First-principles data

compound & space group & case & functional & result & experimental value \\
\hline
GaIr2Ge & Fm-3m, cubic & - & GGA-PBEsol & E_form -0.2 eV per atom & - \\
inverse perovskite AlSc3N & - & - & r²SCAN & α_V/3 at 300 K (r2SCAN, full QHA) 8.2 ×10⁻⁶ K⁻¹; r²SCAN percentage of the remaining modes' thermal expansion offset at 300 K by modes that stiffen with increasing volume 0.0 % & - \\
CdAuLa & P-62m, hexagonal & - & r2SCAN+rVV10 & E_form -0.7 eV per atom & - \\
TaAl2RbO6 & R-3, rhombohedral & - & r²SCAN & density 4.61 g cm⁻³; signed distance to the hull of all other phases (positive above) 111 meV per atom; cohesive energy of the solid 6.26 eV per atom & - \\
PbGaSr2 & Amm2, orthorhombic & - & GGA-PBE & volume 35 Å³/atom & - \\
CaZrF6 & P42/m & - & GGA-PBEsol & static dielectric constant 22 & - \\
CsZnCO3F & P3, trigonal & - & r²SCAN & volume 17 Å³/atom & - \\
MgTl2Se4 & I-4, tetragonal & - & r2SCAN+rVV10 & E_form -0.6 eV per atom & - \\
ZnGe4S5 & P3m1 & - & r2SCAN+rVV10 & E_form -0.3 eV per atom & - \\
AlZn & P4/nmm, tetragonal & - & GGA-PBEsol & line resistivity at 8 nm linewidth and 300 K (square cross-section) 8.9 micro-ohm cm & - \\
calcite-type FeBO3 & R-3c & - & r²SCAN & volume 9 Å³/atom & volume = 8.95 Å³/atom (diffraction) \\
Ca2H4F13As & P4322, tetragonal & - & r2SCAN, harmonic & upper-to-lower edge frequency ratio of the lowest phonon band gap (r2SCAN, 1 if no gap) 1.11; maximum phonon frequency (r2SCAN) 3041 1/cm; r2SCAN wavenumber of the lowest Γ-point optical phonon (negative when imaginary) 29 1/cm & - \\
Al2Os3Th & P6/mmm, hexagonal & - & GGA-PBE & density 13.43 g cm⁻³; signed distance to the hull of all other phases (positive above) 103 meV per atom; cohesive energy of the solid 6.68 eV per atom; density of states at the Fermi level 1.40 per eV per atom & - \\
ordered Sr0.5Ca0.5O & R-3m, rhombohedral & gap: G0W0 & the Bethe-Salpeter equation (on r2SCAN's bands) & S_1 exciton binding energy (BSE) 0.536 eV; first bright exciton energy above S_1 0.000 meV; total oscillator strength density of the lowest-lying bright exciton 0.83 per nm³; oscillator strength f of the lowest-energy bright exciton, maximized over light polarization 1.2 per nm³; ΔE_ST 55.6 meV & - \\
AuCsIBr2 & I4/mmm, tetragonal & - & r2SCAN+rVV10 & magnetic moment per atom 0.0 μ_B/atom & - \\
Pt6In2B & Fm-3m & wavelength: 633, thickness: 10 & PBEsol, from the optical spectrum & ω_p,intra 3.45 eV & - \\